Cs₂CdZn₂O₄ (C2/m) was studied in LDA, where its average electron effective mass equals 0.32 m_e.
Ca2CdO3 (P-3m1) was studied in r²SCAN+D4, where its wavenumber of the lowest-lying optical phonon at the Brillouin zone centre (negative if imaginary) equals 111.7 1/cm, its relative permittivity ε_r (electronic contribution, averaged over directions) equals 3.988, its n_avg (long-wavelength limit, mean over directions) equals 1.997 and its birefringence Δn (n_e − n_o) equals -0.033.
ScPtC₂ (P4/nmm) was studied in HSE, where its cell volume per atom equals 12.2 Å³/atom.
Within MS1, Ag₂HgGeTeSSe₂ (P1) (remark: doubtful: the gap is so narrow that the bands may be inverted) is found to have an average electron effective mass of 0.09 m_e.
MgCdVO4 (Cm) was studied in GGA-PBEsol, where its aggregate shear-wave velocity V_S equals 2.901 km/s and its Debye temperature derived from elastic moduli equals 422.4 K.
MnInAl₂ (I4/mmm) was studied in r²SCAN (remark: doubtful), where its wavenumber of the lowest-lying optical phonon at the Brillouin zone centre (negative if imaginary) equals 104.8 1/cm.
In experiments on Pd2In3 (P-3m1), the formation enthalpy is -285 kJ/mol (300 K, high-temperature direct drop calorimetry). Pd₂In₃ (P3̄m1) was studied in GGA-PBEsol, where its ΔE_f equals -0.50 eV atom⁻¹.
VCoGe (P6₃/mmc) ((0001) biaxial strain, ε = -0.8%) was studied in HSE (remark: without LO-TO splitting), where its highest optical phonon frequency at Γ equals 318 1/cm.